DFT results

r²SCAN0 run on triclinic SrMnZr7O16 (P1) (remark: the magnetic order is undecided) finished: maximum local magnetic moment = 4.36 μ_B, μ_0M_s = 0.19 T, energetic preference for ferromagnetism over the lowest-lying alternative ordering = 0.0 meV per magnetic atom
r²SCAN+rVV10 run on triclinic Hg7In32WSe24 (P1) (remark: the magnetic order is undecided) finished: maximum local magnetic moment = 0.35 μ_B, μ_0M_s = 0.00 T, magnitude of the spin polarization at the Fermi level = 0.00 %, energetic preference for ferromagnetism over the lowest-lying alternative ordering = -3 meV per magnetic atom
r2SCAN run on Sc7TaMo12O48 (P1) (remark: the magnetic order is undecided) finished: maximum local magnetic moment = 0.23 μ_B, μ_0M_s = 0.02 T
r2SCAN run on O′3-Na3Ni2SbO6 finished: maximum local magnetic moment = 1.64 μ_B, μ_0M_s = 0.00 T, energetic preference for ferromagnetism over the lowest-lying alternative ordering = -3 meV per magnetic atom
r2SCAN run on rhombohedral Nb3Fe8Pt (R3m) finished: maximum local magnetic moment = 2.55 μ_B, μ_0M_s = 1.24 T, magnitude of the spin polarization at the Fermi level = 2 %, energetic preference for ferromagnetism over the lowest-lying alternative ordering = 58 meV per magnetic atom
r2SCAN run on rhombohedral Ba3MoN3 (R-3) (remark: the magnetic order is undecided) finished: maximum local magnetic moment = 0.03 μ_B, μ_0M_s = 0.02 T, magnitude of the spin polarization at the Fermi level = 6 %
r²SCAN+U run on triclinic Ba15Cu8MnO24 (P1) finished: maximum local magnetic moment = 4.04 μ_B, μ_0M_s = 0.00 T, energetic preference for ferromagnetism over the lowest-lying alternative ordering = -80 meV per magnetic atom
rev-vdW-DF2 run on rhombohedral manganese bismuth telluride (R-3m) finished: maximum local magnetic moment = 4.21 μ_B, μ_0M_s = 0.00 T, energetic preference for ferromagnetism over the lowest-lying alternative ordering = -19 meV per magnetic atom [experiment: ordered moment 4.04 μB (for Mn, 10 K, neutron powder diffraction)]
r2SCAN run on cubic Gd3AlO (Pm-3m) finished: maximum local magnetic moment = 7.02 μ_B, μ_0M_s = 0.00 T, magnitude of the spin polarization at the Fermi level = 0.00 %, energetic preference for ferromagnetism over the lowest-lying alternative ordering = -17 meV per magnetic atom
r2SCAN run on trigonal Sc9In3O2 (P-3m1) finished: maximum local magnetic moment = 0.28 μ_B, μ_0M_s = 0.16 T, magnitude of the spin polarization at the Fermi level = 11 %, energetic preference for ferromagnetism over the lowest-lying alternative ordering = 4 meV per magnetic atom
r2SCAN run on orthorhombic LaCo2GeC (Cmcm) finished: maximum local magnetic moment = 0.76 μ_B, μ_0M_s = 0.00 T, magnitude of the spin polarization at the Fermi level = 0.00 %, energetic preference for ferromagnetism over the lowest-lying alternative ordering = -14 meV per magnetic atom
r²SCAN+D4 run on triclinic Ag4Ta7(PF6)F42 (P1) (remark: the magnetic order is undecided) finished: maximum local magnetic moment = 0.62 μ_B, μ_0M_s = 0.05 T
r²SCAN+rVV10 run on tetragonal Ti3Ge (I-4) (remark: the magnetic order is undecided) finished: maximum local magnetic moment = 0.30 μ_B, μ_0M_s = 0.00 T, magnitude of the spin polarization at the Fermi level = 0.00 %, energetic preference for ferromagnetism over the lowest-lying alternative ordering = -3 meV per magnetic atom
r²SCAN+rVV10 run on Sc6CoSb2 (P-62m) finished: maximum local magnetic moment = 1.06 μ_B, μ_0M_s = 0.20 T, magnitude of the spin polarization at the Fermi level = 39 %, energetic preference for ferromagnetism over the lowest-lying alternative ordering = 64 meV per magnetic atom
r2SCAN run on KGdZnTe3 (Cmcm) finished: maximum local magnetic moment = 7.02 μ_B, μ_0M_s = 0.00 T, energetic preference for ferromagnetism over the lowest-lying alternative ordering = -2 meV per magnetic atom
r2SCAN run on Sc3ZrO (Cm) finished: maximum local magnetic moment = 0.52 μ_B, μ_0M_s = 0.00 T, magnitude of the spin polarization at the Fermi level = 0.00 %, energetic preference for ferromagnetism over the lowest-lying alternative ordering = -21 meV per magnetic atom